r2SCAN meta-GGA gives Cu3Au-type Ir₃Sc (remark: metallic, and in good metals electrons carry most of the heat) a carrier thermal conductivity at 300 K according to the Wiedemann–Franz law of 35 W m-1 K-1, a longitudinal sound velocity vL of 5.00 km s⁻¹, a transverse speed of sound of 2.67 km s⁻¹, an average sound velocity of 2.98 km s⁻¹, a Debye temperature (ΘD) of 360 K and a κ_min of 0.94 W m-1 K-1. r2SCAN meta-GGA predicts that Ir₇Zr (Fm3̄m, #225) (remark: metallic, and in good metals electrons carry most of the heat) has a carrier thermal conductivity at 300 K according to the Wiedemann–Franz law of 79 W m-1 K-1, a Pugh ratio (K/G) of 1.61, a longitudinal sound velocity vL of 5.47 km s⁻¹, a transverse speed of sound of 3.19 km s⁻¹, an average sound velocity of 3.53 km s⁻¹, a Debye temperature (ΘD) of 428 K and a κ_min of 1.1 W m-1 K-1. r2SCAN meta-GGA predicts that AgZn7Al4 (P-3m1) (remark: metallic, and in good metals electrons carry most of the heat) has a carrier thermal conductivity at 300 K according to the Wiedemann–Franz law of 92 W m-1 K-1, a Pugh ratio (K/G) of 2.50, a longitudinal sound velocity vL of 4.76 km s⁻¹, a transverse speed of sound of 2.43 km s⁻¹, an average sound velocity of 2.72 km s⁻¹, a Debye temperature (ΘD) of 327 K and a κ_min of 0.87 W m-1 K-1. Experimentally, Pt3LaP (tetragonal antiperovskite, P4/nmm) has a Debye temperature of 218 K (ceramic, calorimetric, specific heat). r2SCAN meta-GGA gives Pt₃LaP (P4mm, #99) (remark: metallic, and in good metals electrons carry most of the heat) a carrier thermal conductivity at 300 K according to the Wiedemann–Franz law of 16 W m-1 K-1, a Pugh ratio (K/G) of 2.82, a longitudinal sound velocity vL of 4.24 km s⁻¹, a transverse speed of sound of 2.08 km s⁻¹, an average sound velocity of 2.34 km s⁻¹, a Debye temperature (ΘD) of 264 K and a κ_min of 0.67 W m-1 K-1. r2SCAN meta-GGA gives CaAuZn2Ge (I4mm) (remark: metallic, and in good metals electrons carry most of the heat) a carrier thermal conductivity at 300 K according to the Wiedemann–Franz law of 57 W m-1 K-1, a Pugh ratio (K/G) of 2.49, a longitudinal sound velocity vL of 3.99 km s⁻¹, a transverse speed of sound of 2.04 km s⁻¹, an average sound velocity of 2.29 km s⁻¹, a Debye temperature (ΘD) of 254 K and a κ_min of 0.62 W m-1 K-1. r2SCAN meta-GGA predicts that CdPdCa (Pnma, #62) (remark: metallic, and in good metals electrons carry most of the heat) has a carrier thermal conductivity at 300 K according to the Wiedemann–Franz law of 68 W m-1 K-1, a Pugh ratio (K/G) of 2.94, a longitudinal sound velocity vL of 3.81 km s⁻¹, a transverse speed of sound of 1.85 km s⁻¹, an average sound velocity of 2.07 km s⁻¹, a Debye temperature (ΘD) of 219 K and a κ_min of 0.53 W m-1 K-1. r2SCAN meta-GGA gives Mo₄W (C2/m, #12) (remark: metallic, and in good metals electrons carry most of the heat) a carrier thermal conductivity at 300 K according to the Wiedemann–Franz law of 130 W m-1 K-1, a Pugh ratio (K/G) of 2.12, a longitudinal sound velocity vL of 6.19 km s⁻¹, a transverse speed of sound of 3.33 km s⁻¹, an average sound velocity of 3.72 km s⁻¹, a Debye temperature (ΘD) of 442 K and a κ_min of 1.1 W m-1 K-1. r2SCAN meta-GGA gives MoHfP (P6̄2m, #189) (remark: metallic, and in good metals electrons carry most of the heat) a carrier thermal conductivity at 300 K according to the Wiedemann–Franz law of 17 W m-1 K-1, a Pugh ratio (K/G) of 1.68, a longitudinal sound velocity vL of 5.98 km s⁻¹, a transverse speed of sound of 3.44 km s⁻¹, an average sound velocity of 3.82 km s⁻¹, a Debye temperature (ΘD) of 455 K and a κ_min of 1.1 W m-1 K-1. r2SCAN meta-GGA predicts that Al₇AgLa₂ (P4̄m2, #115) (remark: metallic, and in good metals electrons carry most of the heat) has a carrier thermal conductivity at 300 K according to the Wiedemann–Franz law of 14 W m-1 K-1, a Pugh ratio (K/G) of 1.77, a longitudinal sound velocity vL of 5.42 km s⁻¹, a transverse speed of sound of 3.07 km s⁻¹, an average sound velocity of 3.42 km s⁻¹, a Debye temperature (ΘD) of 368 K and a κ_min of 0.84 W m-1 K-1. r2SCAN meta-GGA predicts that Zr₃Ge₂ (P4/mbm, #127) (remark: metallic, and in good metals electrons carry most of the heat) has an electronic thermal conductivity at 300 K from the Wiedemann–Franz law (PBEsol) of 22 W m-1 K-1, a Pugh ratio (K/G) of 1.53, a longitudinal sound velocity vL of 5.85 km s⁻¹, a transverse speed of sound of 3.46 km s⁻¹, an average sound velocity of 3.83 km s⁻¹, a Debye temperature (ΘD) of 424 K and a κ_min of 0.98 W m-1 K-1. r2SCAN meta-GGA predicts that Ir₂NiLa₂ (Immm, #71) (remark: metallic, and in good metals electrons carry most of the heat) has a carrier thermal conductivity at 300 K according to the Wiedemann–Franz law of 19 W m-1 K-1, a Pugh ratio (K/G) of 4.88, a longitudinal sound velocity vL of 3.61 km s⁻¹, a transverse speed of sound of 1.45 km s⁻¹, an average sound velocity of 1.64 km s⁻¹, a Debye temperature (ΘD) of 177 K and a κ_min of 0.48 W m-1 K-1. r2SCAN meta-GGA gives Co₄MnGe₆ (I4̄2m, #121) (remark: metallic, and in good metals electrons carry most of the heat) an electronic thermal conductivity at 300 K from the Wiedemann–Franz law (PBEsol) of 14 W m-1 K-1, a Pugh ratio (K/G) of 2.01, a longitudinal sound velocity vL of 5.64 km s⁻¹, a transverse speed of sound of 3.09 km s⁻¹, an average sound velocity of 3.44 km s⁻¹, a Debye temperature (ΘD) of 421 K and a κ_min of 1.1 W m-1 K-1. r2SCAN meta-GGA predicts that AgCu₃ (P4/mmm, #123) (remark: metallic, and in good metals electrons carry most of the heat) has a carrier thermal conductivity at 300 K according to the Wiedemann–Franz law of 300 W m-1 K-1, a Pugh ratio (K/G) of 3.20, a longitudinal sound velocity vL of 4.58 km s⁻¹, a transverse speed of sound of 2.15 km s⁻¹, an average sound velocity of 2.42 km s⁻¹, a Debye temperature (ΘD) of 307 K and a κ_min of 0.90 W m-1 K-1. r2SCAN meta-GGA gives LiCu2Ge (Fm-3m) (remark: metallic, and in good metals electrons carry most of the heat) a carrier thermal conductivity at 300 K according to the Wiedemann–Franz law of 100 W m-1 K-1, a Pugh ratio (K/G) of 2.29, a longitudinal sound velocity vL of 4.85 km s⁻¹, a transverse speed of sound of 2.55 km s⁻¹, an average sound velocity of 2.85 km s⁻¹, a Debye temperature (ΘD) of 367 K and a κ_min of 1.0 W m-1 K-1. r2SCAN meta-GGA gives Ir₂NiSc₃ (Cmmm, #65) (remark: metallic, and in good metals electrons carry most of the heat) a carrier thermal conductivity at 300 K according to the Wiedemann–Franz law of 110 W m-1 K-1, a Pugh ratio (K/G) of 2.96, a longitudinal sound velocity vL of 4.80 km s⁻¹, a transverse speed of sound of 2.31 km s⁻¹, an average sound velocity of 2.60 km s⁻¹, a Debye temperature (ΘD) of 305 K and a κ_min of 0.81 W m-1 K-1. r2SCAN meta-GGA predicts that GaNiLa (C2/m, #12) (remark: metallic, and in good metals electrons carry most of the heat) has a carrier thermal conductivity at 300 K according to the Wiedemann–Franz law of 14 W m-1 K-1, a Pugh ratio (K/G) of 2.17, a longitudinal sound velocity vL of 3.84 km s⁻¹, a transverse speed of sound of 2.05 km s⁻¹, an average sound velocity of 2.29 km s⁻¹, a Debye temperature (ΘD) of 249 K and a κ_min of 0.59 W m-1 K-1. r2SCAN meta-GGA predicts that PdWNb₆ (I4/mmm, #139) (remark: metallic, and in good metals electrons carry most of the heat) has a carrier thermal conductivity at 300 K according to the Wiedemann–Franz law of 32 W m-1 K-1, a Pugh ratio (K/G) of 3.15, a longitudinal sound velocity vL of 5.28 km s⁻¹, a transverse speed of sound of 2.49 km s⁻¹, an average sound velocity of 2.80 km s⁻¹, a Debye temperature (ΘD) of 322 K and a κ_min of 0.85 W m-1 K-1. r2SCAN meta-GGA predicts that Hf4SiC2As (P-6m2) (remark: metallic, and in good metals electrons carry most of the heat) has a carrier thermal conductivity at 300 K according to the Wiedemann–Franz law of 22 W m-1 K-1, a Pugh ratio (K/G) of 1.54, a longitudinal sound velocity vL of 5.40 km s⁻¹, a transverse speed of sound of 3.18 km s⁻¹, an average sound velocity of 3.53 km s⁻¹, a Debye temperature (ΘD) of 420 K and a κ_min of 1.0 W m-1 K-1. r2SCAN meta-GGA gives Sc4PdPt2Zn (R-3m) (remark: metallic, and in good metals electrons carry most of the heat) a carrier thermal conductivity at 300 K according to the Wiedemann–Franz law of 27 W m-1 K-1, a Pugh ratio (K/G) of 3.47, a longitudinal sound velocity vL of 4.50 km s⁻¹, a transverse speed of sound of 2.05 km s⁻¹, an average sound velocity of 2.31 km s⁻¹, a Debye temperature (ΘD) of 263 K and a κ_min of 0.70 W m-1 K-1. r2SCAN meta-GGA predicts that Ga₂PtRu (P4/mmm, #123) (remark: metallic, and in good metals electrons carry most of the heat) has a carrier thermal conductivity at 300 K according to the Wiedemann–Franz law of 53 W m-1 K-1, a Pugh ratio (K/G) of 2.86, a longitudinal sound velocity vL of 4.92 km s⁻¹, a transverse speed of sound of 2.40 km s⁻¹, an average sound velocity of 2.70 km s⁻¹, a Debye temperature (ΘD) of 333 K and a κ_min of 0.93 W m-1 K-1. r2SCAN meta-GGA predicts that Pd₂La₂Si (Immm, #71) (remark: metallic, and in good metals electrons carry most of the heat) has a carrier thermal conductivity at 300 K according to the Wiedemann–Franz law of 15 W m-1 K-1, a Pugh ratio (K/G) of 3.35, a longitudinal sound velocity vL of 4.10 km s⁻¹, a transverse speed of sound of 1.89 km s⁻¹, an average sound velocity of 2.13 km s⁻¹, a Debye temperature (ΘD) of 225 K and a κ_min of 0.55 W m-1 K-1. r2SCAN meta-GGA predicts that BaGe (Cmcm) (remark: metallic, and in good metals electrons carry most of the heat) has a carrier thermal conductivity at 300 K according to the Wiedemann–Franz law of 11 W m-1 K-1, a Pugh ratio (K/G) of 1.61, a longitudinal sound velocity vL of 3.36 km s⁻¹, a transverse speed of sound of 1.96 km s⁻¹, an average sound velocity of 2.17 km s⁻¹, a Debye temperature (ΘD) of 201 K and a κ_min of 0.39 W m-1 K-1. r2SCAN meta-GGA predicts that Zr4SnC2As (P-6m2) (remark: metallic, and in good metals electrons carry most of the heat) has a carrier thermal conductivity at 300 K according to the Wiedemann–Franz law of 32 W m-1 K-1, a Pugh ratio (K/G) of 1.55, a longitudinal sound velocity vL of 6.31 km s⁻¹, a transverse speed of sound of 3.71 km s⁻¹, an average sound velocity of 4.11 km s⁻¹, a Debye temperature (ΘD) of 474 K and a κ_min of 1.1 W m-1 K-1. r2SCAN meta-GGA predicts that Ga₂ZnSc₃ (P4/mmm, #123) (remark: metallic, and in good metals electrons carry most of the heat) has a carrier thermal conductivity at 300 K according to the Wiedemann–Franz law of 30 W m-1 K-1, a Pugh ratio (K/G) of 1.76, a longitudinal sound velocity vL of 5.41 km s⁻¹, a transverse speed of sound of 3.08 km s⁻¹, an average sound velocity of 3.42 km s⁻¹, a Debye temperature (ΘD) of 385 K and a κ_min of 0.92 W m-1 K-1.